{"formula": "MgSn₂Sb₂", "sg": "R-3m", "xc": "PBEsol", "volume per atom [Å^3/atom]": 27.7}
{"formula": "chalcopyrite CuAlSe2", "sg": "I-42d", "case": "-1% uniaxial strain along [001]", "xc": "HSE06", "volume per atom [Å^3/atom]": 21.8, "experimental value": "unstrained CuAlSe2 (I-42d): volume = 21.54 Å³/atom (diffraction)"}
{"formula": "C6H8Cl2N2Ni", "sg": "P2/c", "case": "at 6 GPa", "xc": "rVV10", "remark": "without LO-TO splitting", "highest Γ-point phonon frequency [cm-1]": 3187}
{"formula": "Rb2ZnGeSe4", "sg": "P4/nbm", "xc": "B3LYP", "calculated Eg^dir [eV]": 2.794}
{"formula": "SnGe4Si", "sg": "P3m1", "xc": "r²SCAN", "volume per atom [Å^3/atom]": 24.2}
{"formula": "Zr₄AgC₂Bi", "sg": "P-6m2", "xc": "MACE-MPA-0 (machine-learned potential)", "frequency of the lowest Γ-point optical mode (negative values denote imaginary frequencies) [cm-1]": 46.58}
{"formula": "ordered Mg₀.₂₅Zn₀.₇₅Se₀.₅Te₀.₅", "sg": "Pmm2", "xc": "PBEsol", "remark": "doubtful", "static k value": 10.4}
{"formula": "PdSi3P4", "sg": "I-42m", "xc": "r²SCAN", "lattice parameter along the a axis [angstrom]": 5.259, "unit-cell parameter c [angstrom]": 10.53, "crystallographic density Dx [g/cm³]": 3.588, "mean NN distance [angstrom]": 2.261}
{"formula": "Na₄HgP₂", "sg": "R-3m", "case": "uniaxially strained by +1.5% along [0001], zero transverse strain", "xc": "HSE06@PBE", "calculated Eg^dir [eV]": 1.688}
{"formula": "WFeRu₆", "sg": "P4/mmm", "xc": "HSE06", "remark": "not the ground state", "total magnetic moment per atom [μB/atom]": 0.04}
{"formula": "ordered Mg₀.₄Cd₀.₆S₀.₈Se₀.₂", "sg": "I-4m2", "xc": "PBEsol", "θD from elastic constants [K]": 238.2}
{"formula": "CrWN₂", "sg": "Pmm2", "xc": "PBEsol", "density of states within about 0.2 eV of the Fermi energy [states/eV per atom]": 0.610, "mean Fermi speed [10⁵ m/s]": 3.456}